Relaxed structures from a DFT study of In on C's site in Si2CN4 (Aea2)

They can include metastable forms and reference structures, such as a clean host or a free molecule. Learned potentials proposed many of the starting structures, and made any amorphous part.

A periodic cell (C11InN48Si24, charge -1), relaxed in HSE06 with forces of up to 0.34 eV/Å left:
84
Lattice="10.9346 0 0 5.4673 -6.963 -7.2743 5.4673 6.963 -7.2743" pbc="T T T"
C 16.415 0.03 -14.329
In 21.109 0.014 -13.791
N 19.117 1.128 -12.047
N 13.79 -1.12 -11.871
C 13.694 0.079 -11.914
N 13.592 1.272 -11.896
C 19.119 -0.052 -11.689
N 19.245 -1.208 -11.44
Si 7.725 -4.029 -9.755
Si 11.439 2.829 -9.754
Si 13.177 -4.149 -9.706
Si 10.453 -2.802 -9.737
Si 15.906 -2.777 -9.701
N 10.901 1.221 -9.675
Si 16.957 2.863 -9.676
Si 14.169 4.105 -9.673
Si 8.75 4.226 -9.725
C 10.915 0.021 -9.601
N 10.92 -1.176 -9.513
N 16.126 -1.112 -9.437
C 16.402 0.051 -9.433
N 16.674 1.221 -9.38
N 11.667 -3.769 -8.955
N 17.171 -3.662 -8.964
N 14.407 -3.215 -8.951
N 12.96 3.078 -8.961
N 7.522 3.291 -8.952
N 10.26 3.829 -8.969
N 8.957 -3.11 -8.947
N 15.687 3.771 -8.909
N 12.747 0.817 -7.365
Si 6.1 -4.141 -7.287
Si 11.489 -4.124 -7.281
Si 14.245 -2.877 -7.275
Si 8.817 -2.704 -7.284
Si 12.997 2.505 -7.307
Si 7.691 2.927 -7.282
Si 10.429 4.178 -7.288
C 13.328 -0.217 -7.181
Si 15.618 3.779 -7.18
N 6.056 -5.769 -7.061
N 8.564 -1.046 -7.062
C 8.334 0.129 -7.088
N 8.119 1.307 -7.069
N 11.038 -5.737 -7.024
N 13.882 -1.258 -6.965
N 10.864 5.797 -7.033
N 13.018 -3.842 -6.532
N 7.576 -3.583 -6.518
N 15.752 -3.197 -6.541
N 10.322 -3.109 -6.516
N 6.188 3.229 -6.516
N 11.595 3.173 -6.532
N 8.902 3.895 -6.53
N 14.375 2.874 -6.419
N 14.965 5.152 -6.383
Si 14.285 4.161 -5.024
Si 13.181 -4.191 -4.851
Si 7.717 -4.063 -4.887
Si 4.955 -2.805 -4.885
Si 10.459 -2.777 -4.83
Si 6.047 2.82 -4.846
Si 11.49 2.876 -4.837
Si 8.746 4.222 -4.846
N 5.249 -1.165 -4.619
C 5.52 0.002 -4.641
C 10.974 0.043 -4.568
N 5.809 1.163 -4.61
N 10.86 -1.156 -4.531
N 11.086 1.237 -4.549
N 11.66 -3.798 -4.094
N 6.207 -3.706 -4.122
N 3.454 -3.199 -4.106
N 8.943 -3.144 -4.079
N 7.56 3.208 -4.099
N 12.991 3.281 -4.143
N 4.803 3.727 -4.098
N 10.264 3.861 -4.111
C 2.8 0.1 -2.279
N 2.671 1.288 -2.289
N 8.263 -1.227 -2.175
N 2.946 -1.098 -2.241
C 8.154 -0.033 -2.21
N 8.052 1.165 -2.17

A periodic cell (C11InN48Si24, charge -2, net moment 1 μB), relaxed in HSE06 with forces of up to 0.15 eV/Å left:
84
Lattice="10.9346 0 0 5.4673 -6.963 -7.2743 5.4673 6.963 -7.2743" pbc="T T T"
C 16.434 -0.028 -14.326
In 11.158 0.011 -13.151
C 19.088 -0.05 -11.892
N 19.025 1.15 -11.889
N 19.154 -1.247 -11.844
N 14.02 -1.138 -11.793
C 13.776 0.044 -11.635
N 13.538 1.201 -11.452
Si 14.147 4.021 -9.79
Si 13.13 -4.218 -9.736
Si 7.723 -4.106 -9.657
Si 15.879 -2.895 -9.675
Si 10.448 -2.801 -9.738
Si 11.418 2.824 -9.727
Si 16.905 2.767 -9.697
Si 8.699 4.173 -9.7
N 11.003 -1.208 -9.571
C 10.98 -0.004 -9.552
N 10.966 1.193 -9.472
N 16.186 -1.246 -9.403
C 16.449 -0.074 -9.444
N 16.731 1.091 -9.434
N 11.618 -3.832 -8.973
N 14.359 -3.283 -8.957
N 8.918 -3.044 -8.966
N 7.467 3.237 -8.951
N 15.618 3.628 -8.989
N 17.134 -3.795 -8.903
N 12.914 3.141 -8.945
N 10.201 3.775 -8.937
N 16.093 5.876 -7.452
Si 15.816 4.277 -7.355
Si 11.451 -4.168 -7.291
Si 14.182 -2.88 -7.295
Si 8.864 -2.498 -7.306
N 9.083 -0.799 -7.318
Si 13.115 2.777 -7.283
Si 7.624 2.936 -7.263
Si 10.408 4.128 -7.267
Si 6.239 -3.838 -7.164
C 8.521 0.251 -7.15
N 13.722 -1.256 -7.11
C 13.597 -0.063 -7.101
N 11.041 -5.794 -7.01
N 13.465 1.128 -7.048
N 10.906 5.737 -7.045
N 7.99 1.308 -6.948
N 12.977 -3.855 -6.535
N 10.28 -3.167 -6.548
N 15.679 -3.17 -6.527
N 11.587 3.108 -6.511
N 6.113 3.256 -6.547
N 14.321 3.725 -6.528
N 8.878 3.875 -6.509
N 7.499 -2.915 -6.444
N 6.748 -5.204 -6.328
Si 7.529 -4.228 -5.06
Si 13.127 -4.185 -4.851
Si 4.895 -2.787 -4.852
Si 5.986 2.858 -4.9
Si 14.164 4.102 -4.874
Si 10.359 -2.912 -4.845
Si 11.467 2.735 -4.828
Si 8.754 4.189 -4.815
C 5.405 0.045 -4.655
N 5.132 -1.121 -4.634
C 10.942 -0.094 -4.579
N 11.118 1.097 -4.575
N 5.66 1.217 -4.629
N 10.772 -1.278 -4.54
N 8.855 -3.318 -4.171
N 11.603 -3.879 -4.114
N 6.128 -3.686 -4.079
N 3.376 -3.176 -4.1
N 12.975 3.128 -4.079
N 7.495 3.223 -4.114
N 10.249 3.696 -4.075
N 4.751 3.774 -4.117
N 8.267 -1.283 -2.356
C 8.151 -0.095 -2.319
N 8.003 1.104 -2.265
N 2.927 -1.141 -2.186
C 2.815 0.053 -2.179
N 2.748 1.251 -2.144

A periodic cell (C11InN48Si24, charge -3), relaxed in HSE06 with forces of up to 0.15 eV/Å left:
84
Lattice="10.9346 0 0 5.4673 -6.963 -7.2743 5.4673 6.963 -7.2743" pbc="T T T"
C 16.386 0.046 -14.296
C 13.677 0.049 -11.864
N 18.936 1.161 -11.854
N 13.798 -1.147 -11.834
N 13.584 1.242 -11.814
C 19.109 -0.026 -11.662
N 19.281 -1.19 -11.463
Si 13.158 -4.286 -9.668
Si 7.729 -4.022 -9.749
Si 10.457 -2.799 -9.71
Si 15.9 -2.822 -9.655
Si 11.439 2.836 -9.719
Si 16.932 2.863 -9.653
Si 8.743 4.219 -9.703
C 10.876 0.039 -9.565
N 10.857 1.24 -9.605
Si 14.129 4.189 -9.621
N 10.883 -1.158 -9.482
N 16.14 -1.146 -9.389
C 16.405 0.022 -9.422
N 16.667 1.197 -9.407
N 11.666 -3.735 -8.912
N 17.171 -3.721 -8.938
N 14.404 -3.278 -8.93
N 8.951 -3.112 -8.921
N 12.958 3.046 -8.94
N 7.52 3.27 -8.934
N 10.251 3.841 -8.936
N 15.682 3.76 -8.887
In 15.26 -6.87 -7.357
Si 11.481 -4.11 -7.256
Si 14.254 -2.913 -7.264
Si 8.789 -2.747 -7.251
N 12.737 0.811 -7.306
Si 13.008 2.51 -7.286
Si 7.693 2.904 -7.261
Si 10.423 4.187 -7.256
Si 6.083 -4.263 -7.243
C 13.313 -0.234 -7.164
Si 15.627 3.807 -7.156
C 8.313 0.094 -7.07
N 8.165 1.283 -7.079
N 10.997 -5.72 -6.993
N 13.86 -1.286 -6.989
N 8.475 -1.092 -7.024
N 10.822 5.814 -6.981
N 5.951 -5.844 -6.877
N 13.012 -3.851 -6.494
N 7.575 -3.665 -6.491
N 15.765 -3.194 -6.526
N 10.307 -3.098 -6.482
N 6.197 3.183 -6.505
N 11.598 3.188 -6.511
N 8.9 3.873 -6.499
N 14.381 2.878 -6.406
N 15.116 5.205 -6.368
Si 14.353 4.25 -5.055
Si 4.953 -2.814 -4.868
Si 13.147 -4.174 -4.805
Si 7.706 -4.094 -4.841
Si 10.415 -2.76 -4.789
Si 6.048 2.813 -4.825
Si 11.52 2.906 -4.812
Si 8.735 4.188 -4.804
N 5.729 1.161 -4.669
N 5.238 -1.178 -4.584
C 5.494 -0.007 -4.638
C 10.966 0.07 -4.554
N 10.818 -1.125 -4.54
N 11.13 1.258 -4.523
N 6.189 -3.725 -4.093
N 11.64 -3.742 -4.057
N 3.443 -3.193 -4.085
N 7.559 3.176 -4.071
N 13.016 3.326 -4.128
N 4.813 3.726 -4.065
N 10.269 3.854 -4.078
N 8.921 -3.156 -4.046
C 2.795 0.094 -2.271
N 7.803 1.053 -2.253
N 2.697 1.284 -2.308
N 8.131 -1.23 -2.192
N 2.904 -1.108 -2.21
C 8.363 -0.019 -1.773

A periodic cell (C11InN48Si24, net moment 1 μB), relaxed in HSE06 with forces of up to 0.16 eV/Å left:
84
Lattice="10.9346 0 0 5.4673 -6.963 -7.2743 5.4673 6.963 -7.2743" pbc="T T T"
C 16.427 0.019 -14.319
In 20.793 0.238 -13.707
N 19.227 1.107 -12.169
N 13.488 1.218 -11.974
N 13.804 -1.157 -11.856
C 13.659 0.031 -11.937
C 19.112 -0.042 -11.664
N 19.207 -1.185 -11.394
Si 7.747 -4.047 -9.763
Si 13.187 -4.159 -9.7
Si 10.464 -2.812 -9.727
Si 15.9 -2.763 -9.719
N 10.911 1.21 -9.676
Si 11.442 2.821 -9.749
Si 16.951 2.873 -9.666
Si 14.177 4.107 -9.679
Si 8.755 4.211 -9.724
C 10.924 0.01 -9.584
N 10.921 -1.186 -9.484
N 16.164 -1.115 -9.441
C 16.396 0.059 -9.434
N 16.628 1.236 -9.381
N 11.673 -3.793 -8.954
N 17.167 -3.674 -8.987
N 14.409 -3.196 -8.955
N 12.969 3.082 -8.972
N 7.529 3.268 -8.956
N 10.264 3.822 -8.969
N 8.96 -3.116 -8.947
N 15.703 3.83 -8.906
N 12.802 0.84 -7.357
N 5.935 -5.763 -7.27
Si 11.492 -4.135 -7.281
Si 6.108 -4.049 -7.317
Si 14.247 -2.849 -7.283
Si 8.818 -2.724 -7.286
Si 13.015 2.53 -7.317
Si 7.691 2.906 -7.284
Si 10.435 4.167 -7.288
C 13.369 -0.198 -7.163
Si 15.656 3.879 -7.173
C 8.297 0.096 -7.068
N 8.09 1.275 -7.066
N 11.07 -5.749 -6.998
N 8.508 -1.085 -7.024
N 10.864 5.788 -7.032
N 13.911 -1.243 -6.933
N 13.031 -3.833 -6.542
N 7.579 -3.646 -6.519
N 15.757 -3.193 -6.533
N 10.317 -3.124 -6.517
N 11.604 3.164 -6.538
N 6.197 3.25 -6.511
N 8.907 3.869 -6.537
N 14.384 2.972 -6.445
N 15.039 5.253 -6.313
Si 14.298 4.157 -5.026
Si 13.188 -4.179 -4.865
Si 7.723 -4.086 -4.869
Si 4.964 -2.791 -4.868
Si 8.755 4.185 -4.854
Si 10.475 -2.795 -4.833
Si 6.049 2.825 -4.842
Si 11.497 2.86 -4.848
N 5.262 -1.163 -4.6
C 5.517 0.008 -4.634
C 10.991 0.025 -4.571
N 5.788 1.172 -4.614
N 10.871 -1.175 -4.534
N 11.109 1.218 -4.549
N 11.672 -3.83 -4.096
N 6.204 -3.731 -4.131
N 3.459 -3.212 -4.111
N 8.959 -3.181 -4.08
N 7.572 3.178 -4.096
N 13.001 3.273 -4.146
N 4.803 3.73 -4.088
N 10.274 3.846 -4.114
C 2.794 0.08 -2.282
N 2.663 1.271 -2.285
N 8.247 -1.224 -2.221
N 2.936 -1.115 -2.244
C 8.173 -0.029 -2.202
N 8.12 1.172 -2.083

A periodic cell (C11InN48Si24, charge -5), relaxed in HSE06 with forces of up to 0.14 eV/Å left:
84
Lattice="10.9346 0 0 5.4673 -6.963 -7.2743 5.4673 6.963 -7.2743" pbc="T T T"
C 16.431 -0.052 -14.35
In 12.352 -0.162 -14.228
C 13.555 -0.04 -12.305
C 19.125 -0.044 -11.894
N 18.983 1.15 -11.864
N 19.234 -1.236 -11.842
N 13.637 1.16 -11.766
N 14.013 -1.117 -11.667
Si 10.415 -2.839 -9.755
Si 11.409 2.817 -9.753
Si 14.144 4.038 -9.791
Si 13.129 -4.194 -9.741
Si 15.843 -2.836 -9.709
Si 16.887 2.812 -9.687
Si 8.678 4.292 -9.683
Si 7.7 -4.219 -9.64
N 10.949 -1.231 -9.637
C 10.99 -0.032 -9.598
N 11.018 1.164 -9.497
N 16.183 -1.202 -9.382
C 16.406 -0.025 -9.438
N 16.676 1.142 -9.413
N 11.616 -3.824 -8.967
N 14.333 -3.245 -8.957
N 8.903 -3.077 -8.985
N 7.456 3.242 -8.958
N 12.899 3.159 -8.95
N 15.618 3.69 -8.963
N 17.084 -3.736 -8.945
N 10.182 3.727 -8.942
Si 11.452 -4.188 -7.288
Si 14.134 -2.843 -7.3
Si 8.848 -2.593 -7.324
N 9.042 -0.882 -7.315
Si 13.071 2.786 -7.291
Si 7.616 2.904 -7.285
Si 10.36 4.111 -7.285
Si 15.81 4.257 -7.277
Si 6.12 -3.826 -7.215
N 13.525 -1.261 -7.151
C 8.527 0.194 -7.18
C 13.479 -0.063 -7.136
N 13.409 1.13 -7.074
N 10.888 5.715 -7.062
N 11.09 -5.823 -7.043
N 8.045 1.277 -7.008
N 16.038 5.801 -6.948
N 15.643 -2.985 -6.557
N 6.093 3.121 -6.559
N 12.972 -3.866 -6.529
N 10.272 -3.208 -6.543
N 7.502 -3.07 -6.488
N 11.552 3.107 -6.518
N 14.287 3.68 -6.521
N 8.837 3.864 -6.528
N 6.301 -5.2 -6.352
Si 7.396 -4.414 -5.162
Si 6.001 2.819 -4.891
Si 14.166 4.09 -4.872
Si 13.118 -4.177 -4.831
Si 10.312 -2.917 -4.834
Si 4.866 -2.79 -4.849
Si 11.444 2.767 -4.822
Si 8.713 4.276 -4.818
N 10.776 -1.264 -4.607
N 5.194 -1.144 -4.604
C 10.937 -0.078 -4.617
C 5.444 0.02 -4.596
N 11.086 1.118 -4.602
N 5.719 1.187 -4.551
N 8.824 -3.245 -4.153
N 11.586 -3.854 -4.109
N 6.088 -3.719 -4.102
N 3.353 -3.165 -4.098
N 7.497 3.201 -4.117
N 12.945 3.155 -4.078
N 4.747 3.717 -4.127
N 10.218 3.716 -4.091
N 8.265 -1.256 -2.264
C 8.157 -0.068 -2.259
N 3.05 -1.063 -2.247
N 8.03 1.135 -2.227
N 2.713 1.2 -2.165
C 2.517 -0.005 -1.666

A periodic cell (C11InN48Si24, charge -4, net moment 1 μB), relaxed in HSE06 with forces of up to 0.14 eV/Å left:
84
Lattice="10.9346 0 0 5.4673 -6.963 -7.2743 5.4673 6.963 -7.2743" pbc="T T T"
In 12.277 -0.137 -14.335
C 16.425 -0.054 -14.344
C 13.623 -0.008 -12.13
C 19.115 -0.056 -11.892
N 18.978 1.139 -11.864
N 19.22 -1.249 -11.84
N 13.971 -1.155 -11.689
N 13.635 1.188 -11.733
Si 10.417 -2.844 -9.755
Si 11.408 2.809 -9.751
Si 14.137 4.036 -9.785
Si 13.12 -4.203 -9.74
Si 15.845 -2.843 -9.707
N 10.964 -1.239 -9.654
Si 16.884 2.819 -9.682
Si 8.684 4.287 -9.691
Si 7.708 -4.209 -9.639
C 10.99 -0.039 -9.611
N 11.016 1.157 -9.518
N 16.148 -1.193 -9.422
C 16.387 -0.018 -9.446
N 16.654 1.15 -9.403
N 11.611 -3.834 -8.966
N 14.333 -3.254 -8.964
N 8.901 -3.067 -8.982
N 12.903 3.139 -8.955
N 7.455 3.256 -8.962
N 15.62 3.715 -8.962
N 17.091 -3.731 -8.941
N 10.184 3.724 -8.948
Si 11.441 -4.189 -7.288
Si 14.132 -2.864 -7.302
Si 8.853 -2.555 -7.327
N 9.082 -0.85 -7.338
Si 13.071 2.77 -7.291
Si 7.613 2.907 -7.292
Si 10.37 4.109 -7.292
Si 15.803 4.256 -7.267
Si 6.152 -3.801 -7.212
C 8.549 0.215 -7.191
N 13.551 -1.273 -7.14
C 13.494 -0.076 -7.126
N 13.417 1.118 -7.07
N 11.06 -5.822 -7.035
N 8.05 1.289 -7.007
N 10.891 5.712 -7.049
N 16.009 5.81 -6.905
N 15.639 -3.046 -6.551
N 6.094 3.136 -6.559
N 12.964 -3.878 -6.528
N 10.264 -3.203 -6.538
N 7.491 -2.981 -6.473
N 11.549 3.097 -6.518
N 14.283 3.68 -6.526
N 8.84 3.871 -6.53
N 6.452 -5.177 -6.36
Si 7.454 -4.319 -5.139
Si 4.862 -2.795 -4.85
Si 5.988 2.812 -4.893
Si 14.159 4.083 -4.872
Si 13.113 -4.191 -4.83
Si 10.314 -2.919 -4.833
Si 11.448 2.752 -4.824
Si 8.714 4.223 -4.827
N 10.746 -1.269 -4.582
N 5.167 -1.145 -4.63
C 10.914 -0.083 -4.6
C 5.433 0.016 -4.614
N 11.069 1.111 -4.585
N 5.722 1.179 -4.565
N 8.814 -3.282 -4.156
N 11.58 -3.862 -4.107
N 6.098 -3.712 -4.101
N 3.354 -3.179 -4.098
N 12.945 3.14 -4.077
N 7.492 3.196 -4.121
N 4.739 3.712 -4.126
N 10.22 3.716 -4.097
N 8.25 -1.265 -2.287
N 3.066 -1.06 -2.263
C 8.145 -0.075 -2.277
N 8.025 1.127 -2.24
N 2.716 1.211 -2.14
C 2.559 -0.004 -1.683

A periodic cell (C11InN48Si24, charge +3), relaxed in DD-RSH-CAM with forces of up to 0.15 eV/Å left:
84
Lattice="10.9346 0 0 5.4673 -6.963 -7.2743 5.4673 6.963 -7.2743" pbc="T T T"
C 16.192 0.094 -14.343
N 13.752 -1.126 -12.121
N 19.409 -1.09 -12.041
C 19.167 0.076 -11.973
N 18.932 1.243 -11.88
C 13.673 0.031 -11.743
N 13.552 1.184 -11.533
Si 7.635 -4.113 -9.772
Si 13.131 -4.118 -9.657
Si 10.374 -2.801 -9.68
Si 15.848 -2.782 -9.7
Si 11.385 2.828 -9.662
Si 16.898 2.807 -9.732
Si 8.664 4.166 -9.685
Si 14.131 4.191 -9.688
N 16.253 -1.173 -9.476
C 16.395 0.009 -9.499
N 16.532 1.192 -9.483
N 10.617 -1.15 -9.435
C 10.809 0.029 -9.438
N 10.99 1.21 -9.399
N 17.069 -3.783 -8.965
N 12.908 3.216 -8.95
N 15.645 3.738 -8.979
N 11.619 -3.731 -8.924
N 8.879 -3.291 -8.924
N 14.357 -3.152 -8.929
N 7.477 3.153 -8.945
N 10.182 3.856 -8.939
Si 6.003 -4.159 -7.315
Si 11.489 -4.09 -7.26
Si 8.751 -2.913 -7.273
Si 14.213 -2.77 -7.263
Si 7.704 2.688 -7.313
Si 13.047 2.823 -7.287
Si 15.761 3.989 -7.334
Si 10.319 4.235 -7.279
N 7.915 1.036 -7.055
N 10.161 5.963 -7.061
N 11.161 -5.779 -7.037
N 8.163 -1.349 -6.971
N 13.987 -1.119 -7.005
C 8.052 -0.156 -7.034
C 13.646 0.028 -7.041
N 13.311 1.175 -7.036
In 7.613 6.239 -7.013
N 6.977 -5.488 -6.94
N 6.058 4.853 -6.615
N 7.578 -4.071 -6.456
N 12.975 -3.705 -6.509
N 15.716 -3.295 -6.503
N 10.237 -3.191 -6.497
N 6.229 3.287 -6.478
N 11.585 3.365 -6.529
N 8.828 3.742 -6.519
N 14.315 3.736 -6.53
Si 11.424 2.906 -4.877
Si 14.188 4.215 -4.871
Si 13.115 -4.089 -4.84
Si 4.926 -2.814 -4.834
Si 10.379 -2.736 -4.836
N 5.63 1.189 -4.764
Si 5.963 2.825 -4.771
Si 8.688 4.12 -4.829
Si 7.655 -4.171 -4.686
N 5.326 -1.178 -4.68
N 10.696 -1.092 -4.654
C 5.477 0.002 -4.733
C 10.893 0.086 -4.701
N 11.091 1.263 -4.707
N 6.118 -3.784 -4.063
N 11.607 -3.696 -4.091
N 3.392 -3.101 -4.083
N 8.852 -3.118 -4.091
N 7.467 3.229 -4.05
N 12.915 3.328 -4.117
N 4.723 3.763 -4.068
N 10.189 3.823 -4.094
N 2.537 1.157 -2.559
C 2.635 0.012 -2.354
C 8.197 0.033 -2.156
N 8.016 1.21 -2.171
N 8.388 -1.144 -2.084
N 2.674 -1.157 -1.943

A periodic cell (C11InN48Si24, charge +2, net moment 1 μB), relaxed in DD-RSH-CAM with forces of up to 0.34 eV/Å left:
84
Lattice="10.9346 0 0 5.4673 -6.963 -7.2743 5.4673 6.963 -7.2743" pbc="T T T"
C 16.374 0.053 -14.331
N 13.738 -1.046 -12.295
N 19.391 -1.125 -12.058
C 19.182 0.049 -11.982
C 13.677 0.126 -11.924
N 18.979 1.22 -11.875
N 13.548 1.276 -11.736
Si 7.652 -4.066 -9.73
Si 13.127 -4.115 -9.676
Si 10.383 -2.795 -9.686
Si 15.86 -2.821 -9.669
Si 11.385 2.841 -9.696
Si 16.902 2.785 -9.725
Si 8.667 4.189 -9.675
Si 14.123 4.178 -9.68
N 10.709 -1.151 -9.507
N 16.223 -1.191 -9.451
C 10.855 0.032 -9.509
C 16.418 -0.018 -9.471
N 11 1.216 -9.475
N 16.61 1.159 -9.447
N 15.622 3.677 -8.968
N 17.089 -3.8 -8.935
N 11.62 -3.733 -8.93
N 8.887 -3.2 -8.92
N 14.362 -3.198 -8.926
N 7.451 3.215 -8.935
N 12.89 3.209 -8.942
N 10.175 3.834 -8.941
Si 6.067 -4.215 -7.252
Si 11.47 -4.094 -7.256
Si 8.749 -2.804 -7.256
Si 14.224 -2.836 -7.258
Si 12.997 2.747 -7.29
Si 7.706 2.774 -7.306
Si 15.681 3.863 -7.319
Si 10.364 4.207 -7.281
N 8.406 -1.161 -7.06
C 8.195 0.001 -7.056
C 13.623 -0.04 -7.074
N 13.294 1.109 -7.085
In 7.201 6.211 -7.063
N 6.245 -5.891 -6.956
N 11.153 -5.747 -7.031
N 13.958 -1.181 -7.025
N 7.977 1.178 -7.002
N 10.609 5.855 -7.041
N 7.525 -3.711 -6.469
N 12.969 -3.733 -6.498
N 15.709 -3.309 -6.504
N 10.243 -3.159 -6.491
N 6.19 3.225 -6.471
N 11.538 3.226 -6.515
N 14.25 3.644 -6.507
N 8.823 3.837 -6.542
N 5.91 4.743 -6.533
Si 4.911 -2.812 -4.859
Si 8.694 4.209 -4.853
Si 14.172 4.177 -4.861
Si 13.122 -4.113 -4.833
Si 7.649 -4.034 -4.801
Si 10.397 -2.747 -4.827
Si 5.977 2.817 -4.756
Si 11.403 2.881 -4.838
N 5.263 -1.164 -4.684
C 5.485 0.003 -4.696
N 5.707 1.178 -4.678
N 10.776 -1.117 -4.601
C 10.923 0.066 -4.615
N 11.08 1.249 -4.575
N 6.131 -3.725 -4.071
N 11.603 -3.744 -4.089
N 3.383 -3.097 -4.073
N 8.868 -3.086 -4.077
N 7.472 3.302 -4.06
N 12.901 3.311 -4.092
N 4.708 3.723 -4.063
N 10.183 3.855 -4.089
N 2.626 1.203 -2.435
C 8.195 0.025 -2.181
C 2.71 0.056 -2.244
N 7.988 1.195 -2.25
N 8.411 -1.148 -2.065
N 2.715 -1.128 -1.856

A periodic cell (C11InN48Si24, charge +1), relaxed in DD-RSH-CAM with forces of up to 0.20 eV/Å left:
84
Lattice="10.9346 0 0 5.4673 -6.963 -7.2743 5.4673 6.963 -7.2743" pbc="T T T"
C 16.378 0.056 -14.331
N 13.769 -1.081 -12.129
N 19.437 -1.134 -12.084
C 19.194 0.033 -11.994
C 13.687 0.102 -11.887
N 18.945 1.193 -11.866
N 13.55 1.267 -11.741
Si 7.663 -4.061 -9.716
Si 13.139 -4.131 -9.67
Si 10.401 -2.792 -9.689
Si 15.876 -2.831 -9.665
Si 11.394 2.849 -9.704
Si 16.926 2.78 -9.723
Si 8.679 4.209 -9.683
Si 14.133 4.163 -9.688
N 16.178 -1.179 -9.466
N 10.743 -1.144 -9.549
C 10.87 0.041 -9.522
C 16.416 -0.016 -9.469
N 10.994 1.227 -9.456
N 16.651 1.154 -9.426
N 15.632 3.658 -8.969
N 17.117 -3.76 -8.929
N 11.634 -3.728 -8.927
N 8.903 -3.175 -8.925
N 14.377 -3.221 -8.92
N 7.471 3.225 -8.938
N 12.899 3.208 -8.941
N 10.187 3.84 -8.943
Si 11.455 -4.092 -7.255
Si 14.226 -2.853 -7.252
Si 8.736 -2.79 -7.256
Si 13.002 2.74 -7.292
Si 7.744 2.809 -7.305
Si 15.7 3.851 -7.322
Si 10.381 4.211 -7.277
Si 6.041 -4.267 -7.242
N 8.404 -1.137 -7.08
C 13.597 -0.054 -7.09
C 8.218 0.029 -7.07
N 13.285 1.099 -7.106
In 6.845 6.443 -7.078
N 5.807 -5.867 -6.967
N 11.065 -5.729 -7.039
N 13.909 -1.199 -7.038
N 8.027 1.21 -7.012
N 10.728 5.838 -7.033
N 12.964 -3.759 -6.501
N 7.526 -3.701 -6.484
N 15.714 -3.252 -6.507
N 10.246 -3.129 -6.496
N 6.219 3.231 -6.472
N 11.553 3.217 -6.513
N 14.274 3.614 -6.511
N 8.862 3.841 -6.521
N 5.919 4.732 -6.529
Si 4.915 -2.815 -4.864
Si 14.194 4.162 -4.869
Si 7.654 -4.066 -4.828
Si 13.126 -4.13 -4.837
Si 10.396 -2.753 -4.826
Si 6 2.812 -4.756
Si 11.426 2.876 -4.834
Si 8.709 4.208 -4.838
C 5.479 0.002 -4.687
N 5.705 1.177 -4.706
N 5.253 -1.161 -4.642
N 10.773 -1.124 -4.573
C 10.94 0.057 -4.602
N 11.116 1.237 -4.581
N 6.141 -3.722 -4.078
N 11.609 -3.75 -4.09
N 3.39 -3.124 -4.076
N 8.871 -3.102 -4.083
N 7.492 3.271 -4.056
N 12.925 3.309 -4.09
N 4.729 3.718 -4.065
N 10.202 3.831 -4.083
N 2.645 1.224 -2.413
C 2.726 0.063 -2.26
N 7.954 1.167 -2.252
C 8.201 0.006 -2.17
N 8.442 -1.163 -2.054
N 2.729 -1.126 -1.941

A periodic cell (C11InN48Si24, net moment 1 μB), relaxed in DD-RSH-CAM with forces of up to 0.17 eV/Å left:
84
Lattice="10.9346 0 0 5.4673 -6.963 -7.2743 5.4673 6.963 -7.2743" pbc="T T T"
C 16.4 -0.012 -14.354
In 10.874 -0.037 -14.116
N 13.329 1.171 -12.076
N 19.392 -1.194 -11.986
C 13.647 0.019 -11.975
N 13.932 -1.129 -11.871
C 19.148 -0.025 -11.936
N 18.948 1.152 -11.883
Si 7.664 -4.115 -9.688
Si 13.176 -4.135 -9.688
Si 10.439 -2.853 -9.717
Si 15.841 -2.746 -9.729
Si 11.443 2.822 -9.703
Si 16.945 2.832 -9.692
Si 14.217 4.131 -9.657
Si 8.705 4.153 -9.669
C 10.941 -0.014 -9.552
N 10.742 -1.19 -9.548
N 16.072 -1.106 -9.5
C 16.362 0.044 -9.529
N 11.139 1.163 -9.534
N 16.643 1.195 -9.519
N 17.155 -3.534 -8.956
N 11.673 -3.762 -8.925
N 8.952 -3.254 -8.94
N 14.377 -3.167 -8.926
N 7.493 3.206 -8.913
N 12.939 3.223 -8.941
N 15.699 3.697 -8.904
N 10.212 3.755 -8.93
N 15.958 -5.184 -7.309
Si 11.504 -4.167 -7.265
Si 5.962 -3.781 -7.289
Si 8.788 -2.832 -7.286
Si 14.162 -2.755 -7.264
Si 7.7 2.725 -7.267
Si 13.098 2.824 -7.278
Si 10.369 4.139 -7.263
C 8.408 -0.013 -7.159
N 8.356 1.172 -7.197
Si 15.97 3.882 -7.19
N 11.174 -5.808 -7.056
N 8.494 -1.198 -7.089
N 13.605 -1.183 -7.093
C 13.495 0 -7.115
N 13.352 1.177 -7.097
N 10.692 5.785 -7.063
N 5.882 5.161 -6.587
N 13.008 -3.793 -6.501
N 7.488 -3.667 -6.516
N 10.259 -3.248 -6.499
N 15.706 -2.845 -6.475
N 6.148 2.688 -6.52
N 11.614 3.227 -6.498
N 14.382 3.657 -6.51
N 8.863 3.765 -6.504
Si 7.641 -4.106 -4.859
Si 14.239 4.094 -4.864
Si 8.721 4.172 -4.852
Si 13.142 -4.157 -4.832
Si 10.406 -2.826 -4.84
Si 4.903 -2.732 -4.773
Si 6.041 2.715 -4.807
Si 11.46 2.824 -4.837
C 10.915 0.003 -4.653
N 10.726 -1.175 -4.643
N 11.1 1.18 -4.618
N 5.222 -1.161 -4.316
C 5.498 -0.005 -4.327
N 5.778 1.145 -4.251
N 6.137 -3.743 -4.101
N 11.643 -3.75 -4.083
N 3.413 -3.208 -4.06
N 8.9 -3.219 -4.067
N 7.518 3.23 -4.076
N 12.979 3.192 -4.089
N 4.784 3.68 -4.092
N 10.232 3.782 -4.101
N 2.886 -1.154 -2.203
C 2.637 0.011 -2.188
C 8.271 0.009 -2.212
N 8.084 1.184 -2.22
N 8.488 -1.167 -2.143
N 2.35 1.174 -2.111
